Calculated properties

Compound, Space group, System, Method, Remark, Result, measured
NiPt6Al2, Fmmm, (133) surface, DFT-r2SCAN, -, WF 5.2 eV, -
Ra2GeO4, Pbam, -, DFT-HSE06, -, computed minimum direct band gap 4.90 eV, -
Ni13Pd4PtIn6N4, Pmm2, -, DFT-r2SCAN, -, computed VBM–CBM gap 0.0 eV, -
Zr3AuGa, Pmc21, -, DFT-r2SCAN, -, heat of formation -0.5 eV per atom, -
LiB4, Cmmm, -, DFT-r2SCAN, -, total magnetic moment per atom 0.0 μB/atom, -
B2SO6 (010) surface, Ibam, -, r2SCAN+rVV10, -, surface energy σ 0.4 J/m², -
GdCu16Cd8Sn7Te23S8I, P1, -, r2SCAN+rVV10, -, density 5.90 g cm⁻³; decomposition energy (negative if stable) 68 meV atom⁻¹; atomization energy per atom 3.29 eV per atom, -
Zn4GeTe5 (11-20) surface, P3m1, -, r2SCAN+rVV10, -, surface energy σ 0.4 J/m², -
CaF2, Pnma, -, DFT-r2SCAN, -, total magnetic moment per atom 0.0 μB/atom, -
GdCu5In (0001) surface, R-3m, -, DFT-r2SCAN, -, surface energy σ 1.4 J/m², -
V12O19, P2, -, DFT-r2SCAN, -, heat of formation -2.6 eV per atom, -
Bi2MgPtO6, P21/c, -, DFT-HSE06, -, V/N 13 Å³ per atom, -
Zn4O3S, I-42m, -, DFT-r2SCAN, -, density 5.27 g cm⁻³; decomposition energy (negative if stable) 67 meV atom⁻¹; atomization energy per atom 3.55 eV per atom, -
Ba3AuO4, Pmma, (100) surface, r2SCAN+rVV10, may be polar, surface energy σ 0.7 J/m², -
InNb6Te3Se5, P-6, -, DFT-r2SCAN, -, density 7.33 g cm⁻³; decomposition energy (negative if stable) 21 meV atom⁻¹; atomization energy per atom 4.81 eV per atom; Fermi-level density of states 0.28 per eV per atom, -
Mg2TaN3, C2/c, -, DFT-r2SCAN, -, heat of formation -1.3 eV per atom, -
cobalt(III) oxide (100) surface, C2/m, -, r2SCAN+U, -, surface energy σ 1.1 J/m², -
OsIrSiP7 (010) surface, P1, -, DFT-r2SCAN, may be polar, surface energy σ 1.5 J/m², -
2H-tungsten diselenide, P63/mmc, -, G0W0@r2SCAN (with r2SCAN's spin-orbit coupling added), -, minimum vertical band gap from one-shot GW with spin-orbit coupling 1.71 eV; computed G₀W₀+SOC gap difference Eg(direct) − Eg(fundamental) 0.32 eV, -
Sc6Ni2Pd5Al16, I4/mmm, -, DFT-r2SCAN, -, V/N 16 Å³ per atom, -
Ga4Sn3Ta3S20, P1, -, DFT-r2SCAN, -, density 4.20 g cm⁻³; decomposition energy (negative if stable) 108 meV atom⁻¹; atomization energy per atom 4.15 eV per atom, -
LiScTe2, R-3m, -, DFT-r2SCAN, -, V/N 26 Å³ per atom, -
W2CoGe, P4/nmm, -, DFT-r2SCAN, -, density 14.19 g cm⁻³; atomization energy per atom 5.98 eV per atom; Fermi-level density of states 0.07 per eV per atom, -
TbFeSi2, P21/m, -, DFT-r2SCAN, 4f moments left out, largest site-resolved magnetic moment 0.94 μ_B; magnetisation μ0M 0.00 T; abs((N_↑ − N_↓)/(N_↑ + N_↓)) at EF 0.00 %; E(lowest non-FM order) − E(FM) -6 meV per magnetic atom, -
Lu5Sb2Te2, I4/mmm, -, r2SCAN+rVV10, -, density 9.44 g cm⁻³; decomposition energy (negative if stable) 32 meV atom⁻¹; atomization energy per atom 4.84 eV per atom; Fermi-level density of states 0.41 per eV per atom, -
KZn4P3 (021) surface, Cmcm, -, DFT-r2SCAN, -, surface energy σ 0.5 J/m², -
Zr3Te, I-4, -, DFT-r2SCAN, -, density 7.25 g cm⁻³; decomposition energy (negative if stable) -20 meV atom⁻¹; atomization energy per atom 5.41 eV per atom; Fermi-level density of states 0.70 per eV per atom, -
Li19Cd10In2Sn8SbS39, P1, -, DFT-r2SCAN, -, total magnetic moment per atom 0.0 μB/atom, -
thallium(I) sulfide, Fd-3m, -, r2SCAN+rVV10, -, V/N 30 Å³ per atom, Tl2S (R3): volume = 28.91 Å³/atom (diffraction)
SnSi9, I-4m2, -, r2SCAN+rVV10, -, density 2.90 g cm⁻³; decomposition energy (negative if stable) 60 meV atom⁻¹; atomization energy per atom 4.62 eV per atom, -
Ba6WO6F6 (0001) surface, R-3, -, r2SCAN+rVV10, -, ionisation energy 5.1 eV, -
Ca3VO4, R-3m, -, r2SCAN+U, -, rigidity modulus 90 GPa; elastic modulus (E) 220 GPa, -